When Mg₃Se₂Te in P6₃mc is calculated with r²SCAN, the density is 3.475 g/cm³, the average nearest-neighbor distance ⟨dNN⟩ is 2.606 angstrom, the cell length a is 4.333 angstrom, the unit cell dimension c is 21.07 angstrom and the average nearest-neighbor distance at the 4-coordinate Mg site is 2.650 angstrom. When Mg₃P₂ (magnesium phosphide) in P3̄m1 is calculated with r²SCAN, the elastic stiffness c13 is 30.75 GPa, the elastic stiffness c33 is 111.1 GPa, the elastic stiffness c44 is 32.51 GPa, the ν (Hill average) is 0.300, the longitudinal acoustic velocity (polycrystalline average) is 6.787 km/s and the polycrystalline shear wave velocity is 3.629 km/s. When TiRuBa₂O₆ in P4/mmm is calculated with SevenNet-l3i5 (machine-learned potential), the average volume per atom is 13 A^3/atom. When rhombohedral BFO (biaxially strained by +2% in the (0001) plane) is calculated with MS2, the net magnetization is 0.0 μ_B/atom. As measured, BiFeO3 (perovskite) has a saturation moment per atom of 0.01 μB (in a saturating field, 5 K, weak ferromagnetism of canted antiferromagnet, epitaxial film, SQUID magnetometry). We ran LDA on ordered In₀.₅Ga₀.₅Se₀.₅Te₀.₅ in Fmmm and found that its average volume per atom is 26 A^3/atom. We ran r²SCAN on W4GeSi7 in Amm2 (at 4 GPa) and found that its cell length a is 9.072 angstrom, its unit-cell edge length b is 4.534 angstrom, its unit cell dimension c is 7.812 angstrom, its density is 10.38 g/cm³, its average nearest-neighbor distance ⟨dNN⟩ is 2.583 angstrom and its shortest Si–neighbor distance in the first coordination shell is 2.571 angstrom. We ran PBEsol+D3 on Zn₄S₃O in Cm and found that its theoretical bandgap is 0.8 eV. When ordered Si₀.₅Ge₀.₂₅Sn₀.₂₅ in P4̄m2 (biaxially strained by -1.2% in the (001) plane) is calculated with LDA (remark: without LO-TO splitting), the maximum zone-center phonon frequency (no LO-TO splitting) is 385 1/cm. When ordered RuGe₀.₅Si₀.₅ in Pmn2₁ is calculated with PET-OMat-S (machine-learned potential), the average volume per atom is 14 A^3/atom. When GaMo in P4/mmm (P = 3 GPa) is calculated with PBEsol, the theoretical bandgap is 0.0 eV. We ran PBE+D3 on Al3PAs2 in P3m1 (+4.5% shear strain between [11-20] and [0001]) and found that its orientationally averaged effective hole mass (harmonic average) is 0.282 mₑ. We ran PBEsol on CsH (cesium hydride) in Pm3̄m and found that its compression modulus is 15 GPa. Measurements on it find a bulk modulus of 14.2 GPa (8-coordinate, high-pressure phase). We ran MACE-MPA-0 (machine-learned potential) on CdZnSn2O6 in R3 and found that its Hill shear modulus is 35.54 GPa, its E_Hill is 97.64 GPa, its elastic stiffness c11 is 248.1 GPa, its elastic stiffness c12 is 124.5 GPa, its elastic stiffness c13 is 74.89 GPa and its elastic stiffness c33 is 162.1 GPa. We ran PBEsol on alpha-tin(II) diphosphate in P2₁/c and found that its shortest Sn–neighbor distance in the first coordination shell is 2.121 angstrom and its longest Sn–X distance (X = first-shell neighbor) is 2.250 angstrom. We ran EAM (force field) on hcp rhenium (biaxially strained by +1% in the (112̄0) plane) and found that its min. optical phonon freq. at Γ (imag. as negative) is 123.4 1/cm. We ran PW91 on CuSnO2 in P4mm (+3% uniaxial strain along [001]) and found that its N(E) within ~0.2 eV of EF is 0.416 states/eV per atom and its Fermi velocity averaged over the Fermi surface is 3.373 10⁵ m/s. When Au (gold) is calculated with PBEsol, the compression modulus is 177 GPa. Experiment gives it a bulk modulus of 173 GPa (fcc). We ran PW91 on CuAu-ordered GaAs₀.₅P₀.₅ in P4̄m2 and found that its average volume per atom is 22 A^3/atom. When ordered AlSe₀.₇₅S₀.₂₅ in P3m1 is calculated with PET-MAD-S 1.6+D3(BJ) (machine-learned potential), the min. optical phonon freq. at Γ (imag. as negative) is 26.79 1/cm. We ran WC on NaInO in P4/mmm (biaxially strained by +1.5% in the (110) plane) and found that its N(E) within ~0.2 eV of EF is 0.221 states/eV per atom. We ran PBE on ordered AlP₀.₂₅As₀.₇₅ in I4̄2m (remark: without LO-TO splitting) and found that its maximum zone-center phonon frequency (no LO-TO splitting) is 393 1/cm. When NaSb₂NbO₆ in P4mm is calculated with r²SCAN (remark: doubtful: it includes the strain energy of another functional's geometry), the formation energy is -1.8 eV/atom. We ran PBE on InGaAsSb in Pmm2 and found that its longest Ga–X distance (X = first-shell neighbor) is 2.675 angstrom. We ran SevenNet-l3i5 (machine-learned potential) on SrRuO3 in Pnma (-3% uniaxial strain along [001]) and found that its average volume per atom is 13 A^3/atom. Measurements on unstrained SrRuO3 (Pnma) find a volume of 12.08 Å³/atom (diffraction). When ordered Sn₀.₂₅Ge₀.₇₅S in Pm is calculated with rev-vdW-DF2, the density is 4.415 g/cm³, the average nearest-neighbor distance ⟨dNN⟩ is 2.481 angstrom, the cell length a is 4.307 angstrom, the unit-cell edge length b is 3.766 angstrom, the unit cell dimension c is 10.78 angstrom and the β (conventional cell) is 90.18 deg. We ran r²SCAN on Mg2ScGa3O8 in Cm (+1.5% biaxial strain in the (001) plane) and found that its conduction-band effective mass is 0.31 mₑ. We ran SevenNet-0 (machine-learned potential) on ordered Ga₀.₄Al₀.₆P₀.₆As₀.₄ in Cm (biaxially strained by -3% in the (100) plane) and found that its average volume per atom is 21 A^3/atom. When M-YTaO4 in C2/c is calculated with PBE, the density is 7.362 g/cm³, the average nearest-neighbor distance ⟨dNN⟩ is 1.976 angstrom, the cell length a is 7.029 angstrom, the unit-cell edge length b is 11.07 angstrom, the unit cell dimension c is 5.095 angstrom and the β (conventional cell) is 130.6 deg. As measured, it has b = 10.931 Å (powder X-ray diffraction, on the paper's own axes). As measured, YTaO4 (phase not stated) has a density of 7.5 g/cm³ (Nb-activated phosphor). When Ba4Bi3 in I-43d (on the lattice of Sr4Bi3) is calculated with vdW-DF-C09 (remark: doubtful: the average over energy may be far from the value at the Fermi level itself, and can even change the other way), the N(E) within ~0.4 eV of EF is 0.564 states/eV per atom. We ran vdW-DF on Ga₂InYO₆ in P3̄m1 and found that its orientationally averaged effective hole mass (harmonic average) is 1.950 mₑ. We ran PET-MAD-S 1.6 (machine-learned potential) on wurtzite Si₀.₅Ge₀.₅ and found that its formation energy is 0.0 eV/atom. We ran PBEsol on orthorhombic nickel germanide in Pnma (biaxially strained by +1% in the (001) plane) and found that its average volume per atom is 13 A^3/atom. Experimentally, unstrained NiGe (Pnma) has a volume of 13.40 Å³/atom (diffraction).